First-principles data

- MnNi (Pmma), on the lattice of MnPt: DFT-HSE06 mean density of states in a window of roughly ±0.4 eV centred on E_F 0.367 states/eV per atom, spin polarisation of the electronic states near the Fermi level -5.12 %, largest local spin magnetic moment μ_spin 4.517 Bohr magnetons
- Rh3MgB (Pm-3m, no. 221): DFT-r2SCAN λ_ep 0.350, conduction-electron mean free path at 300 K 5.457 nm
- Ga3AgSc2 (Pmm2, no. 25), at 4 GPa: DFT-r2SCAN calculated bandgap energy 0.0 eV
- tetragonal ZrOS (P4/nmm): DFT-PBEsol second-order elastic constant C33 314.2 GPa, second-order elastic constant C44 99.86 GPa, Poisson's ratio (Hill) 0.276, isotropic aggregate V_P 7.374 km s⁻¹, v_t (polycrystal) 4.104 km s⁻¹, Θ_D (elastic) 572.3 K
- SnCoCuAu (P3m1, no. 156), at 5 GPa: DFT-HSE06 mean density of states in a window of roughly ±0.2 eV centred on E_F 0.268 states/eV per atom, average band velocity magnitude at E_F 6.582 10⁵ m/s
- CrAlF6 (R-3): mBJ magnetization M 0.4 μ_B/atom
- NiRu2Mo (P-6m2, no. 187), at 4.5 GPa: WC calculated bandgap energy 0.0 eV
- GaZnAgSr (R3m, no. 160), on the lattice of SrPdZnGa: DFT-r2SCAN mean nearest-neighbour distance 2.763 angstrom, ⟨d⟩ from the Ag site to its 6 NNs 2.694 angstrom
- Ga2TaTi3C2 (P3m1, no. 156): DFT-PBEsol volume 13 Å³ per atom
- IrNbTa2 (P4/mmm, no. 123): PET-OMat-S (machine-learned potential) ΔH_f -0.4 eV per atom
- BaTa2O6 (barium metatantalate) (P-31m, no. 162): DFT (LDA) average high-frequency dielectric constant 4.022, mean long-wavelength refractive index 2.006, signed birefringence (n_ε − n_ω) -0.273
- BaCsCO3F (P-6m2, no. 187): SCAN+rVV10 electron effective mass m* 0.54 m_e
- HfTiO6 (Pm): rVV10 ΔH_f -2.4 eV per atom
- ScRbS2 (P6_3/mmc, no. 194): DFT-r2SCAN volume 24 Å³ per atom [expt.: ScRbS2 (R-3m): volume 23.98 Å³/atom (293 K, diffraction)]
- Zn5TeSe4 (Immm, no. 71): optB86b-vdW (remark: doubtful: it includes the strain energy of another functional's geometry) ΔH_f -0.4 eV per atom
- NiIrW6 (Pm-3, no. 200): DFT-PBEsol bulk elastic modulus 317 GPa
- Sc2CF2 (R-3m), +2.25% biaxial strain in the (0001) plane: vdW-DF2 E(ε) − E(0) 11.50 meV atom⁻¹, average of the two in-plane principal stresses (tension taken as positive) 5.716 GPa
- AlPSnS (P3m1): r2SCAN+D3(BJ) volume 24 Å³ per atom
- SiW (P4/nmm, no. 129): DFT-r2SCAN (remark: without LO-TO splitting) highest optical phonon frequency at Γ 390 1/cm
- MgCd3Se4 (R3m, no. 160): DFT-r2SCAN volume 28 Å³ per atom
- Al3InSb4 (Pmm2, no. 25), +1.6% uniaxial strain along [100]: DFT-r2SCAN (remark: without LO-TO splitting) highest optical phonon frequency at Γ 326 1/cm
- NaCO3 (R-3c, no. 167): MS2 volume 12 Å³ per atom
- Mo2TiZrSi4 (Pm, no. 6): LDA+SOC mean density of states in a window of roughly ±0.2 eV centred on E_F 0.564 states/eV per atom
- TiVMo6 (P4/mmm): PET-MAD-S 1.6 (machine-learned potential) volume 15 Å³ per atom
- In3Cu2 (P-3m1, no. 164), on the lattice of Pd2In3: N12 mean density of states in a window of roughly ±0.2 eV centred on E_F 0.403 states/eV per atom
- InGaScAsS3 (Cm): r2SCAN+D3(BJ)-ATM (remark: doubtful) average high-frequency dielectric constant 6.284, mean long-wavelength refractive index 2.507
- Be4SeO3 (P-43m, no. 215): SevenNet-0 (machine-learned potential) volume 10 Å³ per atom
- PtGdCdGe2 (I-4m2, no. 119): DFT-HSE06 magnetization M 1.4 μ_B/atom
- Pb3PtBa (I4mm, no. 107): r2SCAN+SOC ΔH_f -0.6 eV per atom
- Be2BaAs2 (I4/mmm, no. 139): DFT-PBEsol ΔH_f -0.7 eV per atom
- MgSiO3 (magnesium metasilicate) (R32, no. 155): DFT-HSE06 calculated smallest direct gap 7.392 eV [expt.: MgSiO3 (enstatite, Pbca): band gap 8.8 eV (300 K, normal-incidence specular reflectance)]
- TiLi2K2Te4 (C222, no. 21): DFT-r2SCAN (remark: doubtful) electron effective mass m* 1.80 m_e